Simulation summary

## SrCaAsBr [R3m]
DFT-PBEsol results
cell volume per atom: 30 A^3/atom

## Ta3Nb2 [I4/mmm]
PET-OMat-S (machine-learned potential) results
cell volume per atom: 18 A^3/atom

## In4NSb3 [Amm2]
DFT-PBEsol results
cell volume per atom: 29 A^3/atom

## Ag3VSe4 [P-43m]
optB88-vdW results
cell volume per atom: 30 A^3/atom

## SnGe2Si6C [Cm]
GFN1-xTB (tight binding) results
cell volume per atom: 21 A^3/atom

## Ag2CdGeCl6 [R3]
WC results
cell volume per atom: 23 A^3/atom

## 1T-PtS2, -3% biaxial strain in the (10-10) plane
HSE06+D3 results
cell volume per atom: 18 A^3/atom
observed: unstrained PtS2 (P-3m1): volume = 18.26 Å³/atom (diffraction)

## Y3PdCd2 [P4/mmm]
mBEEF results
cell volume per atom: 25 A^3/atom

## 2H beta-GaSe
HSE06+D3 results
cell volume per atom: 25 A^3/atom
observed: volume = 24.24 Å³/atom (diffraction)

## InGa3PSb3 [P3m1], -1% uniaxial strain along [0001]
r2SCAN+rVV10 results
cell volume per atom: 28 A^3/atom

## SnPb3 [P-4m2]
DFT (r2SCAN) results
cell volume per atom: 40 A^3/atom

## ZrVRu2 [Fm-3m]
hybrid DFT (HSE06) results
cell volume per atom: 15 A^3/atom

## TaV4 [I4/m]
BEEF-vdW results
cell volume per atom: 15 A^3/atom

## rock-salt MgS [Fm-3m]
PET-OMAD-S (machine-learned potential) results
cell volume per atom: 17 A^3/atom
observed: volume = 17.61 Å³/atom (diffraction)

## Ti3Mo2 [I4/mmm]
DFT-PBEsol results
cell volume per atom: 16 A^3/atom

## C4Nb5Mo3 [Cm]
DFT-PBEsol results
cell volume per atom: 13 A^3/atom

## Hf2ZrRh [P4/mmm]
hybrid DFT (HSE06) results
cell volume per atom: 20 A^3/atom

## CsAlC2O6 [R-3]
DFT (r2SCAN) results
cell volume per atom: 13 A^3/atom

## LaNi4Al [Cmmm]
DFT (r2SCAN) results
cell volume per atom: 15 A^3/atom

## Mn2GaSi [P4/mmm]
optPBE-vdW results
cell volume per atom: 13 A^3/atom

## HfPtPdZn [I-4m2]
hybrid DFT (HSE06) results
cell volume per atom: 16 A^3/atom

## Cu4SSeTe2 [P3m1], +3% biaxial strain in the (10-10) plane
DFT (r2SCAN) results
cell volume per atom: 22 A^3/atom

## CSi9 [Imm2]
PET-OMAD-S (machine-learned potential) results
cell volume per atom: 18 A^3/atom

## Sc2LuAlO6 [R-3]
DFT-PBEsol results
cell volume per atom: 11 A^3/atom

## Al2Ga2P2BiSb [Pmm2]
PET-OMAD-S (machine-learned potential) results
cell volume per atom: 25 A^3/atom

## TiSn [P63/mmc]
DFT (r2SCAN) results
cell volume per atom: 22 A^3/atom

## SrMnCoP2 [I-4m2]
hybrid DFT (HSE06) results
cell volume per atom: 16 A^3/atom

## rock-salt GaP
PET-OMAD-S (machine-learned potential) results
cell volume per atom: 16 A^3/atom
observed: GaP (F-43m): volume = 20.24 Å³/atom (diffraction)

## BeHg3Te4 [I-42m]
DFT (LDA) results
cell volume per atom: 30 A^3/atom

## Au2MgSiSe2Te2 [C2]
PET-OMAD-S+D3(BJ) (machine-learned potential) results
cell volume per atom: 24 A^3/atom

## HfScCo [Ima2]
DFT-PBEsol results
cell volume per atom: 18 A^3/atom

## tetragonal CaWO4, +1.5% uniaxial strain along [001]
OFR2 results
cell volume per atom: 13 A^3/atom
observed: unstrained CaWO4 (I41/a): volume = 13.02 Å³/atom (298 K, diffraction)